Calculated properties

crystal	space group	case	theory	computed smallest direct gap [eV]	measured
wurtzite ZnO	P63mc	-1% biaxial strain in the (0001) plane	HSE06@PBE	2.575	unstrained ZnO (P63mc): band gap = 3.2 eV (300 K)
cubic BAs	F-43m	+3% biaxial strain in the (001) plane, other dimensions held	PBE0@PBE	4.362	unstrained BAs (zinc blende, F-43m): smallest direct gap = 4.12 eV (300 K, spectroscopic ellipsometry)
GaP (gallium phosphide)	-	-	GW (G0W0 from PBE)	2.790	smallest direct gap = 2.78 eV (zincblende, 300 K, at zone centre)
AlB₂N₃	I4̄m2	+1% biaxial strain in (100), no Poisson relaxation	HSE06@PBE	4.952	-
Cu2O	Pn-3m	at 8 GPa	HSE06	2.223	Cu2O (cuprite, Pn-3m) at ambient pressure: band gap = 2.0 eV
w-boron nitride	-	under 10 GPa	GW (G0W0 from PBEsol)	10.41	BN (hexagonal (h-BN), P63/mmc): smallest direct gap = 6.4 eV (film, 300 K, photocurrent spectroscopy)
rock-salt sodium bromide	-	biaxial ε∥ = -1%, (110) plane	HSE06	5.278	unstrained NaBr (Fm-3m): band gap = 7.1 eV
GaN (gallium nitride)	-	using the AlN cell parameters	PBE0	4.575	unstrained GaN (P63mc): band gap = 3.34 eV
3C-silicon carbide	-	uniaxial [110] strain of +1.2%	PBEsol	4.343	unstrained SiC (3C, F-43m): smallest direct gap = 6.0 eV (298 K)
zinc-blende beryllium sulfide	F4̄3m	uniaxial [110] strain of -0.5%	HSE06@PBE	6.796	-
CaCN₂ (calcium cyanamide)	R3̄m	biaxial ε∥ = +1.5%, (0001) plane	PBEsol	4.285	-
HfSiC2	R3m	-	PBE0	2.793	-